Simulation summary

AM05 predicts that In substituting for Zn in Mg5ZnO6 (R32) (1 in 4) (remark: doubtful: it includes the strain energy of another functional's geometry) has a ΔE_sub of 1.80 eV.

DFT-HSE06 predicts that BiScSe3 (P2_1/m) has an atomic volume of 28.7 Å^3/atom.

DFT-r2SCAN gives a substitutional cobalt impurity at the manganese site in MnTaB4 (P6/mmm) (1 in every 8 substituted) (remark: doubtful) a density of states within about 0.4 eV of the Fermi energy of 0.247 states/eV per atom, a spin polarization around the Fermi energy of 7.59 %, a net magnetic moment of the simulation cell (spin only) of 3.565 μ_B and a maximum atom-resolved spin moment of 2.595 μ_B.

DFT-HSE06 predicts that a substitutional iron impurity at the silicon site in CsCl-type cobalt monosilicide (Pm-3m) (1 in every 16 substituted) has a ΔE_sub of -1.19 eV.

PET-OMAD-S (machine-learned potential) predicts that Tl3AsSe2S (Cm) has a Voigt–Reuss–Hill shear modulus of 6.50 GPa, a Young's modulus (Voigt–Reuss–Hill average) of 17.81 GPa, an ω_max(Γ) of the simulation cell of 330.1 cm-1, a formation energy referenced to the R3m phases of Tl3AsSe3 and Tl3AsS3 of 1.752 meV/atom, a ν (Hill average) of 0.370 and a polycrystalline longitudinal elastic wave velocity vl of 2.023 km s⁻¹.

DFT-PBEsol predicts that the (110) surface of Mn2Ag2AsS6 (C2/m) (5.1 Å film) (remark: not the ground state) has a work function of 5.32 eV.

SG4 predicts that Cu3Ru4LaO12 (Im-3) has a density of states within about 0.4 eV of the Fermi energy of 0.791 states/eV per atom.

optPBE-vdW gives a (111) film of Y6Al2C (about 11 Å thick (on the ordered crystal's own axes)) a density of states within about 0.2 eV of the Fermi energy of 0.733 states/eV per atom.

MACE-MPA-0 (machine-learned potential) gives In2TaTi3 (P-3m1) an incompressibility of 128 GPa.

r²SCAN+SOC predicts that a neutral zirconium vacancy defect (site 3 of 4) in Zr7CN6 (C2/m) (42-atom simulation cell, with respect to the elemental phases) (remark: doubtful: it includes the strain energy of another functional's geometry) has a formation energy E_f of 2.87 eV.

DFT-PBEsol predicts that a substitutional germanium impurity at the arsenic site in Pt2BaAs2 (I4/mmm) (1 in every 10 substituted) has a density of states within about 0.4 eV of the Fermi energy of 0.478 states/eV per atom.

DFT-PBEsol gives PbCdSn2Te4 (C2/m) a lowest optical-branch frequency at the BZ center (negative for an imaginary mode) of 40.88 cm-1.

MACE-MPA-0 (machine-learned potential) gives Ni4Pt5Co4 (I4/m) an incompressibility of 224 GPa.

DFT-PBEsol gives the (10-10) surface of Ca3IrAl3Si2 (P-62m) (11.8 Å film) a surface energy γ of 1.13 J m⁻².

DFT-HSE06 gives a slab model of the (0001) surface of Rh (elemental rhodium) (with a thickness of about 13 Å) a theoretical electronic band gap of 0.00 eV.

DFT-HSE06 predicts that CrNb5 (Cmmm) has a density of states within about 0.4 eV of the Fermi energy of 0.955 states/eV per atom.

DFT-r2SCAN predicts that a substitutional zinc impurity at the cadmium site in CdFrCl3 (Pm-3m) (1 in every 8 substituted) has a theoretical widest gap in the density of states around EF of 2.407 eV and a theoretical E_LUMO − E_HOMO of 2.407 eV.

DFT-PBEsol gives Sn2Se3 (tin sesquiselenide) (Pnma) an atomic volume of 25.7 Å^3/atom.

DFT-HSE06 gives Ga5CuCo4 (P4/mmm) a theoretical electronic band gap of 0.00 eV.

DFT-r2SCAN gives TiVO4 (Pmma) a density of states within about 0.4 eV of the Fermi energy of 0.226 states/eV per atom, a spin polarization around the Fermi energy of 99.55 % and a maximum atom-resolved spin moment of 0.913 μ_B.

DFT-r2SCAN gives a (11-20)-oriented surface of Cd2MgSSe2 (P3m1) (d_slab = 7.8 Å) a theoretical electronic band gap of 1.99 eV.

PBEsol+SOC predicts that neutral hafnium on the aluminum site in AlAuHf (F-43m) (48 atoms per supercell) has a net magnetic moment of the simulation cell (spin only) of 0.986 μ_B, a maximum atom-resolved spin moment of 0.372 μ_B and a largest orbital moment magnitude on any atom of 0.055 μ_B.

PET-MAD-S 1.6 (machine-learned potential) predicts that Mo5Ta (P-3m1) has a Voigt–Reuss–Hill shear modulus of 92.50 GPa, a Young's modulus (Voigt–Reuss–Hill average) of 236.1 GPa, an elastic tensor component C11 of 296.9 GPa, an elastic tensor component C12 of 113.3 GPa, an elastic tensor component C13 of 117.7 GPa and an elastic tensor component C33 of 292.4 GPa.

SCAN0 predicts that orthorhombic calcium titanium trioxide (Pnma) has a theoretical widest gap in the density of states around EF of 4.997 eV and a theoretical E_LUMO − E_HOMO of 4.997 eV. Measurements on it find a band gap of 3.62 eV (orthorhombic perovskite, powder, 300 K, UV-vis diffuse reflectance).